Task: estimate the vdW-DF2 result for SnCuO2 in P4mm, no. 99.
Answer: volume 17 Å³/atom

Experimentally, LiH2N (I-4) has a volume of 8.13 Å³/atom (diffraction).
Task: estimate the vdW-DF-C09 result for LiH2N in I-4, no. 82.
Answer: volume 8 Å³/atom

Q: What does PBEsol give for KNaO in F-43m, no. 216 (remark: doubtful)?
A: The hole mass (harmonic mean over directions) is 4.119 m_e.

Task: estimate the LDA result for La2MoSbSe2 in P-4m2, no. 115 (at 3 GPa).
Answer: density of states within about 0.2 eV of the Fermi level 0.729 states/eV per atom

Q: What does PBEsol give for Co2PtPd in Pmmm?
A: The net magnetic moment is 1.1 μB/atom.

Q: What does PBE give for BiMn2VO7 in Cm, no. 8 (+1% biaxial strain in the (001) plane)?
A: The volume is 13 Å³/atom.

Task: estimate the HSE06@PBE result for MgZrTa2O8 in Cm, no. 8.
Answer: calculated smallest direct gap 5.225 eV

Task: estimate the PBEsol result for MgZn3O4 in P3m1, no. 156 (-0.5% biaxial strain in the (0001) plane).
Answer: energy relative to the unstrained cell 0.516 meV/atom and mean in-plane stress, positive in tension -1.001 GPa

Q: What does SevenNet-l3i5 (machine-learned potential) give for Hf3ZrO8 in C2/c, no. 15?
A: The bulk modulus is 167 GPa.

Task: estimate the PBEsol result for Ba3SnTi2O9 in P4/mmm.
Answer: hole mass (harmonic mean over directions) 1.130 m_e

Q: What does LDA (VWN) give for BiI in P63/mmc, no. 194 (remark: doubtful)?
A: The density of states within about 0.2 eV of the Fermi level is 1.108 states/eV per atom.

Task: estimate the PBE result for ScNiSb in F-43m, no. 216 (on the lattice of YNiSb).
Answer: net magnetic moment 0.0 μB/atom

Q: What does LDA give for WReSe2Te2 in P3m1, no. 156?
A: The net magnetic moment is 0.0 μB/atom.

Task: estimate the optB88-vdW result for WReS2Te2 in P3m1, no. 156.
Answer: density of states at the Fermi level 0.635 states/eV per atom

Q: What does r2SCAN give for Zr3MoTi4Si8 in Pmm2, no. 25 (remark: doubtful: it includes the strain energy of another functional's geometry)?
A: The formation energy is -0.4 eV/atom.

Q: What does PBEsol give for Mg2CdO3 in C2/m, no. 12 (-0.75% biaxial strain in the (100) plane)?
A: The mean electron effective mass is 0.26 m_e.

Task: estimate the rev-vdW-DF2 result for 2H-MoTe2 in P63/mmc (-1% uniaxial strain along [11-20]).
Answer: lowest optical phonon at the zone centre (negative if imaginary) 24.26 cm⁻¹

Task: estimate the PBEsol result for Ba2AlTaO6 in Fm-3m.
Answer: lattice constant a 7.966 Å, density 7.602 g/cm³ and mean distance to the nearest neighbour 2.146 Å

Q: What does MACE-MPA-0 (machine-learned potential) give for Co4SiGe3 in R3, no. 146 (+1% biaxial strain in the (0001) plane)?
A: The energy relative to the unstrained cell is 2.587 meV/atom and the mean in-plane stress, positive in tension is 3.404 GPa.

Q: What does r2SCAN give for YTi2NbO8 in I-4, no. 82 (remark: doubtful)?
A: The mean electron effective mass is 1.70 m_e.

Q: What does PET-MAD-S 1.6 (machine-learned potential) give for CdZn4S5 in R3m, no. 160?
A: The shear modulus (Hill average) is 28.09 GPa, the Young's modulus (Hill average) is 74.44 GPa, the elastic constant C11 is 109.3 GPa, the elastic constant C12 is 53.37 GPa, the elastic constant C13 is 44.18 GPa and the elastic constant C33 is 136.5 GPa.

Q: What does PBEsol give for Ni2AsSb in P-6m2, no. 187 (+3% uniaxial strain along [11-20])?
A: The lattice constant c is 4.979 Å, the density is 8.393 g/cm³, the mean distance to the nearest neighbour is 2.449 Å, the shortest distance from As to its first shell of neighbours is 2.478 Å, the longest distance from As to its first shell of neighbours is 2.507 Å and the mean transverse strain is -1.000 %.

Q: What does PBE+D3(BJ) give for GaSb in Fm-3m?
A: The density of states within about 0.2 eV of the Fermi level is 0.556 states/eV per atom and the mean Fermi velocity is 11.84 10⁵ m/s.

Q: What does PBE0@PBE give for PbBPF10 in P-62m, no. 189?
A: The calculated smallest direct gap is 9.029 eV.